hexagonal LiO (space group P63/mmc), Ni substituting for Li (site 2 of 2), 1 in 16
functional: HSE06
remark: doubtful
calculated largest gap near EF: 2.181 eV
experiment: undoped LiO (P63/mmc): optical gap 3.0 eV (powder, 295 K, UV/Vis diffuse reflectance)

Pb4S3Se (space group Pmmm, orthorhombic), tellurium on the selenium site (Te(Se)), 1 out of 4
functional: GW (G0W0@r2SCAN)
calculated largest gap near EF: 0.728 eV
calculated occupied-unoccupied gap: 0.728 eV

HfSn2PtS8 (space group P3m1), neutral Sn vacancy (site 1 of 2), 36-atom cell
functional: HISS
calculated largest gap near EF: 1.096 eV
calculated occupied-unoccupied gap: 1.096 eV

CdGa2O4 (space group Ama2), Cl substituting for O (site 1 of 3), 1 in 24
functional: PBEsol
calculated largest gap near EF: 1.057 eV
calculated occupied-unoccupied gap: 0.000 eV
experiment: undoped CdGa2O4 (Fd-3m): band gap 3.5 eV (powder, diffuse reflectance)

Ti3Si4C7 (space group R3m), Ge substituting for C (site 3 of 7), 3.57% Ge
functional: HSE06
calculated largest gap near EF: 0.322 eV
calculated occupied-unoccupied gap: 0.322 eV

Ca2Ga2O5 (space group Ima2, orthorhombic), hafnium on the gallium site (Hf(Ga)) (4-fold site), 1 out of 8
functional: MGGAC
calculated largest gap near EF: 3.029 eV
calculated occupied-unoccupied gap: 0.000 eV

Cd5MgTe6 (space group P2, monoclinic)
functional: HSE06
calculated largest gap near EF: 1.798 eV
calculated occupied-unoccupied gap: 1.798 eV

BiRbSn (space group P63mc, hexagonal), lead on the tin site (Pb(Sn)), 1 out of 8
functional: HSE06
calculated largest gap near EF: 0.219 eV
calculated occupied-unoccupied gap: 0.219 eV

Hf2SSe5Ti (space group Cm, monoclinic)
functional: SCAN+rVV10
calculated largest gap near EF: 0.287 eV
calculated occupied-unoccupied gap: 0.287 eV

WMo3Se4Te4, neutral Te vacancy (site 2 of 4) in a sheet, 72-atom cell
functional: PBEsol
calculated largest gap near EF: 0.990 eV
calculated occupied-unoccupied gap: 0.990 eV

MgZn3S4 (space group Pmm2)
functional: DSH
calculated largest gap near EF: 4.101 eV
calculated occupied-unoccupied gap: 4.101 eV
experiment: Zn0.75Mg0.25S (alloy, P63mc): band gap 3.95 eV (film, 300 K, optical transmission)

AuLaO3 (space group P21/m, monoclinic)
functional: WC
calculated largest gap near EF: 1.613 eV
calculated occupied-unoccupied gap: 1.613 eV

AgIn2NaTe4 (space group I-4, tetragonal), cadmium on the sodium site (Cd(Na)), 1 out of 4
functional: r2SCAN
calculated largest gap near EF: 0.823 eV
calculated occupied-unoccupied gap: 0.000 eV

NaCl-type gallium nitride
functional: HSE06
calculated largest gap near EF: 1.908 eV
calculated occupied-unoccupied gap: 1.908 eV
experiment: GaN (wurtzite, P63mc): band gap 3.42 eV

BrCl5Cs2Ni (space group I4mm, tetragonal)
functional: DD-r2SCANH
calculated largest gap near EF: 2.297 eV
calculated occupied-unoccupied gap: 2.297 eV

hexagonal gallium telluride (space group P63/mmc, hexagonal), tin on the tellurium site (Sn(Te)), 1 out of 16
functional: HSE06+D3(BJ)
calculated largest gap near EF: 0.550 eV
calculated occupied-unoccupied gap: 0.550 eV
experiment: GaTe (P63/mmc): smallest direct gap 1.45 eV (film, optical transmission)